Computed values

| Compound | Symmetry | System | Theory | Result | experiment |
|---|---|---|---|---|---|
| GaAl2N3 | P-3m1, No. 164 | +2% axial strain in the [11-20] direction | B1WC | calculated Eg (direct) 5.331 eV | GaAl2N3 (alloy, P63mc): band gap = 4.87 eV (film, optical transmittance and reflectance) |
| Pt3In | Cmmm, No. 65 | - | hybrid DFT (HSE06) | heat of formation -0.43 eV/atom | - |
| YCuOSe | P4/nmm, No. 129 | 10 GPa | DFT (LDA) | volume 14.1 Å3/atom | - |
| LiFePb2O6 | R3 | - | DFT (LDA) | magnetic moment per atom 0.12 μB/atom | - |